Calculated properties

| formula | symmetry | case | theory | remark | result | experiment |
|---|---|---|---|---|---|---|
| Ag₄InSnSb₂ | Pmm2 | - | OFR2 | - | volume 22.0 Å³ per atom | - |
| cobalt phosphoselenide | P2₁/c | - | DFT (PBEsol) | without LO-TO splitting | maximum zone-center phonon frequency (no LO-TO splitting) 430 1/cm | - |
| Hf₂CrIn | P4/mmm | (110) slab, film thickness 11.5 Å | TASK | - | calculated E_gap 0.00 eV | - |
| KBiS2 | P-3m1 | (10-10) surface, 7.0 Å film | TPSS | - | EA 3.37 eV | - |
| Nb6FeSn2 | P31m | Pb substituting for Sn, 1 in 6 | r²SCAN+SOC | - | near-Fermi-level density of states (DOS, window half-width ≈ 0.4 eV) 0.724 states/eV per atom | - |
| CrRhAs | P6̄2m | (101̄0) slab, film thickness 11.1 Å | AM05 | not the ground state | calculated E_gap 0.00 eV | bulk CrRhAs (P-62m): band gap = 0 eV (a metal, no gap) |
| layered LiMoO₂ | R3̄m | (101̄0) slab, film thickness 6.4 Å | hybrid DFT (HSE06) | - | near-Fermi-level density of states (DOS, window half-width ≈ 0.2 eV) 0.240 states/eV per atom | - |
| La₃PdAl₃Si₂ | P31m | Sn-on-Si substitution, 1/12 substitution | MS-PBEl | - | near-Fermi-level density of states (DOS, window half-width ≈ 0.4 eV) 0.457 states/eV per atom | - |
| Co₃Si | Pmmn | - | r²SCAN+rVV10 | - | volume 10.5 Å³ per atom | - |
| LaPdGeP | P4/nmm | (100) surface, 12.5 Å film | HSE12s | doubtful: it includes the strain energy of another functional's geometry | γ_surf 1.17 J m-2 | - |
| Pd3Au4Bi | I4/mmm | neutral Au vacancy, 32-atom cell, from the pure elements | DFT (PBEsol) | - | E_form 0.95 eV | - |
| Hf₂IrCo₂ | P4/mbm | - | PET-OMat-S (machine-learned potential) | - | volume 15.3 Å³ per atom | - |
| ScGeSbSe4 | R3m | neutral Se vacancy (next to 3 Ge), 28-atom cell | r²SCAN+rVV10 | - | avg. 1NN radial relaxation around the defect (+ outward, − inward) -0.129 Å; largest atomic shift in the host crystal 0.132 Å | - |
| Ca₂Al₃ | Fdd2 | (100) slab, film thickness 7.6 Å | DFT (r2SCAN) | - | calculated E_gap 0.00 eV | - |
| Ga₃Se₂S | P3m1 | - | HSE06+D3(BJ) | - | calculated widest gap in the density of states around E_F 1.938 eV; calculated ε(lowest unoccupied) − ε(highest occupied) 1.938 eV | - |
| TiTa₂Nb₅C₄ | P3m1 | Sc-on-Ti substitution, 1/4 substitution | PET-OMat-S (machine-learned potential) | - | substitutional energy 0.63 eV | - |
| Nb2CuAl3 | P63/mmc | Pd substituting for Cu, 16.7% Pd | DFT (PBEsol) | - | near-Fermi-level density of states (DOS, window half-width ≈ 0.4 eV) 0.377 states/eV per atom | - |
| Pb₈STe₇ | P1̄ | In-on-Pb substitution (site 2 of 4), 1/16 substitution | AM05 | doubtful: it includes the strain energy of another functional's geometry | substitutional energy 0.46 eV | - |
| Mg₃Y₃Zn₂Al | P6̄2m | - | DFT (PBEsol) | without LO-TO splitting | maximum zone-center phonon frequency (no LO-TO splitting) 312 1/cm | - |
| Ca₂N₂I | C2/c | (010) slab, film thickness 8.1 Å | DFT (r2SCAN) | - | calculated minimum vertical band gap 0.635 eV | - |
| SrMgPd4Sn2 | R-3m | (11-20) surface, 11.3 Å film | HSE12s | - | vacuum work function 3.89 eV | - |
| SrPdAs | P6₃/mmc | (112̄0) slab, film thickness 6.4 Å | DFT (r2SCAN) | - | near-Fermi-level density of states (DOS, window half-width ≈ 0.2 eV) 1.081 states/eV per atom | - |
| YAG (Y3Al5O12) | Ia-3d | Sc substituting for Y, 1 in 12 | DFT (PBEsol) | - | calculated widest gap in the density of states around E_F 4.325 eV; calculated ε(lowest unoccupied) − ε(highest occupied) 4.325 eV | undoped Y3Al5O12 (garnet, Ia-3d): optical gap = 6.2 eV (approximate, ultraviolet absorption) |
| In5As2Sb3 | C2/m | neutral Sb vacancy (site 1 of 2), 30-atom cell | DFT (r2SCAN) | - | near-Fermi-level density of states (DOS, window half-width ≈ 0.4 eV) 0.419 states/eV per atom | - |
| HfZrTa₂Ge₂ | I4mm | W-on-Ta substitution, 1/10 substitution | rev-vdW-DF2 | doubtful: it includes the strain energy of another functional's geometry | substitutional energy 0.34 eV | - |
| Sr₃CaIrO₆ | R3̄c | - | r²SCAN+D3(BJ) | doubtful: the cells may differ in a second way, such as a distortion that only some of them made, so their differences needn't come from the stated change | calculated widest gap in the density of states around E_F 2.775 eV; calculated ε(lowest unoccupied) − ε(highest occupied) 0.000 eV | - |
| Sc₂InC | R3̄m | Sn-on-In substitution, 1/7 substitution | DFT (r2SCAN) | - | substitutional energy -0.46 eV | - |
| Ca₅Ag | C2/m | - | r²SCAN+rVV10 | doubtful: it includes the strain energy of another functional's geometry | formation energy from the elements -0.06 eV atom⁻¹ | - |
| Sc₄Pd₂AuGa | R3̄m | (101̄0) slab, film thickness 6.7 Å | hybrid DFT (HSE06) | - | vacuum work function 3.38 eV | - |
| LiAgIn₄Se₆I₂ | P1 | - | PBEsol+D3(BJ) | doubtful | harmonic mean of the directional hole effective masses 0.454 m_0 | - |
| CaAuAl₂ | Cmcm | (001) slab, film thickness 7.0 Å | hybrid DFT (HSE06) | doubtful: it includes the strain energy of another functional's geometry | γ_surf 1.33 J m-2 | - |
| Ba₂Rh₃PdSb₄ | C222 | - | DFT (r2SCAN) | - | near-Fermi-level density of states (DOS, window half-width ≈ 0.4 eV) 0.599 states/eV per atom | - |